Computed values

cadmium selenide in P3$_{2}$21 | PBE+D3(BJ) | mean atomic volume 24.2 Å³/atom; vs measured: CdSe (P63mc): volume 28.05 Å³/atom (diffraction)
yttrium chloride in P6$_{3}$/m | r2SCAN | mean atomic volume 24.1 Å³/atom; vs measured: YCl3 (C2/m): volume 31.05 Å³/atom (diffraction)
Ti$_{4}$CN$_{3}$ in Cmmm, under biaxial strain of +2% in the (001) plane | LDA | mean atomic volume 9.5 Å³/atom
NbMo$_{3}$O$_{8}$ in C2/m | PBEsol | mean atomic volume 11.0 Å³/atom